Simulation summary

At the MACE-MPA-0 (machine-learned potential) level, Ti3VC2Ga2 in P3m1 (remark: without LO-TO splitting) shows a highest phonon wavenumber at q = 0 (without LO–TO splitting) of 571 cm⁻¹.
According to Buckingham (force field), anatase (TiO₂) (under uniaxial strain of +1.6% in the [001] direction, other dimensions fixed) (remark: without LO-TO splitting) has a highest phonon wavenumber at q = 0 (without LO–TO splitting) of 815 cm⁻¹. In the lab, unstrained TiO2 (anatase, I41/amd) shows a highest zone-centre phonon of 639 cm⁻¹ (powder, Raman).
At the EAM (force field) level, W in Pm3̄n (under uniaxial strain of +1% in the [110] direction, other dimensions fixed) (remark: without LO-TO splitting) shows a highest phonon wavenumber at q = 0 (without LO–TO splitting) of 182 cm⁻¹.
According to DFT-HSE06, PbMgZn2Se2Te2 in Cm (remark: without LO-TO splitting) has a highest phonon wavenumber at q = 0 (without LO–TO splitting) of 259 cm⁻¹.
At the DFT-PBEsol level, ordered AlP₀.₈Sb₀.₂ in Imm2 (remark: without LO-TO splitting) shows a highest phonon wavenumber at q = 0 (without LO–TO splitting) of 437 cm⁻¹.
At the SOGGA level, Sr₂Se₃ in I4₁md (with the lattice vectors of Ba₂Se₃) (remark: without LO-TO splitting) shows a highest phonon wavenumber at q = 0 (without LO–TO splitting) of 249 cm⁻¹.
According to DFT-HSE06, Y₃CuZn₂ in P3̄m1 (remark: without LO-TO splitting) has a highest phonon wavenumber at q = 0 (without LO–TO splitting) of 158 cm⁻¹.
According to DFT-HSE06, Ti₈In in I4/mmm (remark: without LO-TO splitting) has a highest phonon wavenumber at q = 0 (without LO–TO splitting) of 294 cm⁻¹.
According to MACE-MPA-0 (machine-learned potential), AgPt in P4/nmm (remark: without LO-TO splitting) has a highest phonon wavenumber at q = 0 (without LO–TO splitting) of 155 cm⁻¹.
At the PET-MAD-S 1.6 (machine-learned potential) level, Ca₅SeS₃Te in Cm (remark: without LO-TO splitting) shows a highest phonon wavenumber at q = 0 (without LO–TO splitting) of 259 cm⁻¹.
At the DFT-PBEsol level, CaYAu₂Ga₄ in Amm2 (remark: without LO-TO splitting) shows a highest phonon wavenumber at q = 0 (without LO–TO splitting) of 220 cm⁻¹.
At the DFT-r2SCAN level, ordered Sn₀.₂₅Si₀.₇₅ in P6̄m2 (under uniaxial strain of -0.5% in the [0001] direction) (remark: without LO-TO splitting) shows a highest phonon wavenumber at q = 0 (without LO–TO splitting) of 471 cm⁻¹.
According to DFT-PBEsol, MnFe₂Co₃ in P4/mmm (+2.4% (110) biaxial strain) (remark: without LO-TO splitting) has a highest phonon wavenumber at q = 0 (without LO–TO splitting) of 288 cm⁻¹.
At the DFT-r2SCAN level, Ge2Si3C2 in R3m (at 2 GPa) (remark: without LO-TO splitting) shows a highest phonon wavenumber at q = 0 (without LO–TO splitting) of 786 cm⁻¹.
According to DFT-PBEsol, KO₄Cl in I4̄2m (remark: without LO-TO splitting) has a highest phonon wavenumber at q = 0 (without LO–TO splitting) of 1083 cm⁻¹.
According to PET-OMat-S (machine-learned potential), CaMgZn2Al in I-4m2 (+0.75% biaxial strain in the (001) plane) (remark: without LO-TO splitting) has a highest phonon wavenumber at q = 0 (without LO–TO splitting) of 261 cm⁻¹.
According to DFT-HSE06, LuScNb₂O₈ in I4̄m2 (with the lattice vectors of LuScV₂O₈) (remark: without LO-TO splitting) has a highest phonon wavenumber at q = 0 (without LO–TO splitting) of 1039 cm⁻¹.
According to DFT (LDA), zinc-blende GaAs in F-43m (remark: without LO-TO splitting) has a highest phonon wavenumber at q = 0 (without LO–TO splitting) of 273 cm⁻¹. Measurements on it find a highest zone-centre phonon of 269 cm⁻¹ (far-infrared ellipsometry).
At the DFT-HSE06 level, MnCo2Al in Fm-3m (+1.6% biaxial strain in the (001) plane) (remark: doubtful; without LO-TO splitting) shows a highest phonon wavenumber at q = 0 (without LO–TO splitting) of 284 cm⁻¹.
According to DFT-r2SCAN, perovskite Ti₃AlC (under uniaxial strain of +2.25% in the [110] direction, other dimensions fixed) (remark: without LO-TO splitting) has a highest phonon wavenumber at q = 0 (without LO–TO splitting) of 689 cm⁻¹.
At the BEEF-vdW level, ordered Sn₀.₂₅Si₀.₃₇₅Ge₀.₃₇₅ in Pm (under uniaxial strain of +2% in the [001] direction) (remark: without LO-TO splitting) shows a highest phonon wavenumber at q = 0 (without LO–TO splitting) of 367 cm⁻¹.
At the N12 level, In3Al2Sb2As3 in R3m (+2% uniaxial strain along [1-100]) (remark: without LO-TO splitting) shows a highest phonon wavenumber at q = 0 (without LO–TO splitting) of 354 cm⁻¹.
At the DFT-PBEsol level, chi-WCo₃ (-1% (0001) biaxial strain) (remark: without LO-TO splitting) shows a highest phonon wavenumber at q = 0 (without LO–TO splitting) of 319 cm⁻¹.
At the PET-OMat-S (machine-learned potential) level, CSi13 in R3m (remark: without LO-TO splitting) shows a highest phonon wavenumber at q = 0 (without LO–TO splitting) of 730 cm⁻¹.